Fr2KYI6 (Fm-3m) was studied in RS-DDH, where its computed band gap equals 5.52 eV.
KSrP (F-43m) was studied in HSE06, where its computed band gap equals 1.95 eV.
Within TASK, chalcopyrite CdSnP2 is found to have a computed band gap of 1.39 eV. Experimentally, it has a band gap of 1.17 eV (chalcopyrite).
B31 NiSi (+3% (001) biaxial strain) was studied in HSE12s (remark: doubtful: it relaxed to a cell whose proportions differ from the given one's by over 8%), where its computed band gap equals 0.00 eV. Measurements on unstrained NiSi (Pnma) find a band gap of 0 eV (a metal, no gap).
AgAlSe2 (R-3m) was studied in DD-RSH-CAM, where its computed band gap equals 2.04 eV. Experimentally, AgAlSe2 (chalcopyrite, I-42d) has a band gap of 2.55 eV.
Pb3GeS4 (Amm2) (on the lattice of Pb3SnS4) was studied in GW (G0W0 from PBE), where its computed band gap equals 1.31 eV.
In3GaAs4 (P-4m2) (+0.75% (110) biaxial strain) was studied in HSE06, where its computed band gap equals 0.46 eV. Measurements on unstrained In3GaAs4 (alloy, F-43m) find a band gap of 0.57 eV (13 K, photoluminescence).
KBaAs (F-43m) (lattice parameters set to KBaP values) was studied in HSE06, where its computed band gap equals 1.69 eV.